Calculations on InNb₂Ti [P4₂/mmc] with PET-OMat-S (machine-learned potential) yield a single-crystal elastic constant C11 of 166.0 GPa, a single-crystal elastic constant C12 of 109.1 GPa, a single-crystal elastic constant C13 of 99.85 GPa, a single-crystal elastic constant C33 of 186.4 GPa and a single-crystal elastic constant C44 of 13.55 GPa. With DFT-PBEsol, we obtain for Hf₂InMn [P4/mmm] a lowest Γ-point phonon frequency excluding acoustic modes (imaginary reported as negative) of 70.62 1/cm. Calculations on LiFeBr2I2 [C2] (-0.75% biaxial strain in the (001) plane) with DFT-r2SCAN (remark: doubtful) yield a hole effective mass mh* harmonically averaged over directions of 1.840 m₀. Calculations on ordered Zr₀.₅Ti₀.₅Ni₂Te₃ [Pm] with OFR2 yield a density of states within about 0.4 eV of the Fermi energy of 0.813 states/eV per atom. Calculations on ClHfI₃ [P6₃mc] (lattice fixed to that of TiClI₃) with r2SCANh yield a calculated smallest direct gap of 3.978 eV. Calculations on Sc2CuGa2 [Amm2] with MACE-MPA-0 (machine-learned potential) yield an incompressibility of 80 GPa. With DFT-HSE06, we obtain for Mo₉Ta₂Ti [Immm] (lattice fixed to that of Hf₂TiMo₉) a calculated electronic band gap of 0.0 eV. With rMS-RPBEl, we obtain for LaO₄W [C2/c] (biaxially strained by -1% in the (010) plane) a calculated electronic band gap of 0.0 eV. Calculations on AgCuIn₅ [I4mm] with MACE-MPA-0 (machine-learned potential) yield a V/N of 23 Å³/atom. With PET-OMat-S (machine-learned potential), we obtain for Ag2Ir5 [I4/mmm] a single-crystal elastic constant C44 of 83.86 GPa, an isotropic Poisson ratio (VRH) of 0.294, an aggregate compressional wave velocity VP of 4.355 km/s, a vt (polycrystal) of 2.352 km/s and a Debye temperature from elastic constants of 314.3 K. Calculations on C₁₀H₉BrN₂O [P-1] with rVV10 (remark: without LO-TO splitting) yield a top zone-centre optical mode of 3196 1/cm. Calculations on Cd6S2Se3Te [Pm] (-0.8% uniaxial strain along [001]) with DFT-r2SCAN yield a V/N of 29 Å³/atom. With mTASK, we obtain for wurtzite CdTe a calculated smallest direct gap of 2.073 eV. In experiments on CdTe (P63mc), the band gap is 1.47 eV (film, UV-Vis absorption). With DFT (LDA), we obtain for Fe₂HfIn [P4/mmm] an incompressibility of 188 GPa. With DFT-r2SCAN, we obtain for Ba2CdN2 [I4/mmm] (-0.5% uniaxial strain along [110]) a calculated electronic band gap of 0.6 eV. Calculations on B₄CrW [P6/mmm] with optB86b-vdW yield a net magnetization of 0.2 μB/atom. With DFT-PBEsol, we obtain for Co₃Cu₃Sn₂ [Pmmm] (uniaxial [010] strain of -1%) a V/N of 13 Å³/atom. With N12, we obtain for AuCrTe2 [Cm] (on the lattice of AgCrTe2) a net magnetization of 0.0 μB/atom. Calculations on Bi₂Cu₃KRb₂ [R-3m] with DFT-PBEsol yield an E_f of 0.0 eV atom⁻¹. Calculations on Fe2PtPd [Pmmm] with DFT-PBEsol yield a lowest Γ-point phonon frequency excluding acoustic modes (imaginary reported as negative) of 91.57 1/cm. With DFT (LDA), we obtain for NaAlTe2 [I-42d] a V/N of 31 Å³/atom. With GFN1-xTB (tight binding), we obtain for AsB₄NP₂ [P3m1] (7.5 GPa) a V/N of 10 Å³/atom. Calculations on Ba2OTe [P4/nmm] (-3% biaxial strain in the (001) plane) with DFT-r2SCAN yield a lowest photon energy hν with α ≥ 10 μm⁻¹ of 3.243 eV, a spectral reflectance at 589 nm of 18.17 %, a refractive index at 589 nm of 2.486, a k at 589 nm of 0.004, a refractive index at 193 nm of 2.115 and a k at 193 nm of 1.668. Calculations on Y3Sc3RhPbSi [P-6] (-3.6% biaxial strain in the (0001) plane) with DFT (LDA) (remark: doubtful: the average over energy may be far from the value at the Fermi level itself, and can even change the other way) yield a density of states within about 0.2 eV of the Fermi energy of 1.042 states/eV per atom. Calculations on C₁₂H₁₆CdN₂O₈ [C2/m] (4.5 GPa) with HSE06+D3(BJ) yield a conduction-band effective mass of 1.56 m₀. With DFT-r2SCAN, we obtain for InAl3As2P2 [P3m1] (-1.5% uniaxial strain along [11-20]) a hole effective mass mh* harmonically averaged over directions of 0.352 m₀, a strain energy per atom of 1.917 meV per atom and an applied uniaxial stress (σ > 0 for tension) of -1.784 GPa. Calculations on NbSe₄Sn [C2/m] with DFT (LDA) (remark: doubtful: it includes the strain energy of another functional's geometry) yield an E_f of -0.5 eV atom⁻¹. Calculations on BCaCo₃Cu [P6/mmm] (+1.5% biaxial strain in (0001), no Poisson relaxation) with DFT-PBEsol yield a net magnetization of 0.4 μB/atom. Calculations on Al₃AsN₃Sb [Cm] with DFT-PBEsol yield a density of states within about 0.2 eV of the Fermi energy of 0.053 states/eV per atom. Calculations on RuTa [Imma] with PET-OMat-S (machine-learned potential) yield a V/N of 16 Å³/atom. Experimentally, RuTa (P4/mmm) has a volume of 15.96 Å³/atom (diffraction). Calculations on C₂N₃Ta₂W₃ [P3m1] with DFT-r2SCAN yield a density of states within about 0.2 eV of the Fermi energy of 0.192 states/eV per atom. Calculations on Al₆Zr [Fm-3m] with PET-MAD-S 1.6 (machine-learned potential) yield a V/N of 19 Å³/atom.